DFT results

HfPtSi2 (space group Pmn21) was studied in PET-OMat-S (machine-learned potential), where its modulus of rigidity (Hill average) equals 49.88 GPa and its VRH-averaged elastic modulus E equals 135.4 GPa.
Within GGA-PBEsol, cubic rubidium hexaiodostannate (space group Fm-3m, no. 225) (remark: doubtful) is found to have a modulus of rigidity (Hill average) of 2.57 GPa, a VRH-averaged elastic modulus E of 7.20 GPa, an elastic tensor component C11 of 12.62 GPa, an elastic tensor component C12 of 12.30 GPa, an elastic tensor component C44 of 7.78 GPa and a Hill-averaged Poisson ratio of 0.403.
Cd2TeSe (space group P-4m2) was studied in PET-OMAD-S (machine-learned potential), where its modulus of rigidity (Hill average) equals 13.66 GPa, its VRH-averaged elastic modulus E equals 37.20 GPa, its mixing enthalpy with respect to F-43m CdTe and F-43m CdSe equals 14.38 meV atom⁻¹, its Hill-averaged Poisson ratio equals 0.362, its speed of sound (longitudinal, polycrystalline) equals 3.311 km s⁻¹ and its transverse sound velocity vt of the polycrystalline aggregate equals 1.540 km s⁻¹.
Within PET-MAD-S 1.6 (machine-learned potential), monoclinic Al3GaScYN6 (space group C2, no. 5) is found to have a modulus of rigidity (Hill average) of 151.3 GPa, a VRH-averaged elastic modulus E of 368.6 GPa, a highest zone-center phonon frequency of the computed cell of 755.8 1/cm and a mixing enthalpy with respect to C2/m ScGa2Al3N6 and C2/m Y2ScAl3N6 of 17.36 meV atom⁻¹.
Within MACE-MPA-0 (machine-learned potential), orthorhombic ordered W0.25Mo0.75C (space group Imm2, no. 44) is found to have a modulus of rigidity (Hill average) of 172.7 GPa and a VRH-averaged elastic modulus E of 452.1 GPa.
monoclinic Ta2LuYO8 (space group P2, no. 3) was studied in SevenNet-l3i5 (machine-learned potential), where its modulus of rigidity (Hill average) equals 46.81 GPa, its VRH-averaged elastic modulus E equals 117.1 GPa, its highest zone-center phonon frequency of the computed cell equals 791.5 1/cm, its mixing enthalpy with respect to P2/c YTaO4 and P2/c LuTaO4 equals 3.983 meV atom⁻¹, its Hill-averaged Poisson ratio equals 0.251 and its speed of sound (longitudinal, polycrystalline) equals 4.133 km s⁻¹.
Within EAM (force field), orthorhombic Ni2Fe (space group Pmmm, no. 47) is found to have a modulus of rigidity (Hill average) of 132.5 GPa, a VRH-averaged elastic modulus E of 341.8 GPa, a Hill-averaged Poisson ratio of 0.289, a speed of sound (longitudinal, polycrystalline) of 6.983 km s⁻¹, a transverse sound velocity vt of the polycrystalline aggregate of 3.801 km s⁻¹ and a θD from elastic constants of 577.3 K.
tetragonal ordered Ba0.25Ca0.75FCl (space group I4mm, no. 107) was studied in PET-MAD-S 1.6 (machine-learned potential), where its modulus of rigidity (Hill average) equals 20.15 GPa, its VRH-averaged elastic modulus E equals 53.04 GPa, its highest zone-center phonon frequency of the computed cell equals 366.9 1/cm, its mixing enthalpy with respect to P4/nmm CaFCl and P4/nmm BaFCl equals 43.09 meV atom⁻¹, its Hill-averaged Poisson ratio equals 0.316 and its speed of sound (longitudinal, polycrystalline) equals 4.649 km s⁻¹.
monoclinic AlCuAg2 (space group Cm, no. 8) was studied in PET-OMat-S (machine-learned potential), where its modulus of rigidity (Hill average) equals 31.95 GPa, its VRH-averaged elastic modulus E equals 86.87 GPa, its Hill-averaged Poisson ratio equals 0.359, its speed of sound (longitudinal, polycrystalline) equals 4.218 km s⁻¹, its transverse sound velocity vt of the polycrystalline aggregate equals 1.976 km s⁻¹ and its θD from elastic constants equals 265.4 K.
Within GGA-PBE, β-germanium nitride is found to have a modulus of rigidity (Hill average) of 78.87 GPa, a VRH-averaged elastic modulus E of 205.6 GPa, an elastic tensor component C11 of 281.4 GPa, an elastic tensor component C12 of 143.4 GPa, an elastic tensor component C13 of 84.08 GPa and an elastic tensor component C33 of 385.4 GPa. Measurements on Ge3N4 (Fd-3m) find a shear modulus of 188 GPa (laser ultrasonics).
Al2PAs (space group R3m) was studied in PET-OMat-S (machine-learned potential), where its modulus of rigidity (Hill average) equals 42.71 GPa, its VRH-averaged elastic modulus E equals 107.4 GPa, its elastic tensor component C11 equals 138.2 GPa, its elastic tensor component C12 equals 45.53 GPa, its elastic tensor component C13 equals 36.98 GPa and its elastic tensor component C33 equals 147.8 GPa.
Within PBE+D3(BJ), rhombohedral ordered Bi2Te1.5Se1.5 (space group R-3m, no. 166) is found to have a modulus of rigidity (Hill average) of 23.30 GPa, a VRH-averaged elastic modulus E of 58.30 GPa, an elastic tensor component C11 of 81.01 GPa, an elastic tensor component C12 of 21.98 GPa, an elastic tensor component C13 of 27.08 GPa and an elastic tensor component C33 of 46.65 GPa.